DFT results

Ag3BiTe4 [I-42m], (110) surface by r2SCAN+rVV10 => work function 4.82 eV
Al2Fe3V (11-20) [P-3m1, trigonal] by r2SCAN meta-GGA => surface formation energy 2.24 J/m^2
BiMg2O6P [Cmcm, orthorhombic] by r2SCAN meta-GGA => volume per atom 12.3 Å^3/atom; vs experimental value: BiMg2O6P (Pnma): volume 12.25 Å³/atom (diffraction)
AlCo4Hf [F-43m, cubic] by r2SCAN meta-GGA => highest magnetic moment on any atom 1.53 μB, magnetic polarization J 0.79 T, absolute DOS spin polarization at EF 62 %, E(lowest non-FM order) − E(FM) 53 meV per magnetic atom
Ti2CaBaO6 (010) [Amm2, orthorhombic] by r2SCAN meta-GGA (remark: may be polar) => surface formation energy 3.55 J/m^2
MnCd7Cu16Si8S32 [Cm, monoclinic] by HSE06 hybrid DFT => ΔHf -0.67 eV per atom
Cu3AsTe4 (110) [P-43m, cubic], sites: 1 by RPA, on RPBE's structures => hydrogen adsorption energy in the random phase approximation 0.09 eV
Sc6Cu2O [P21/c], (012) surface by r2SCAN meta-GGA => surface formation energy 1.59 J/m^2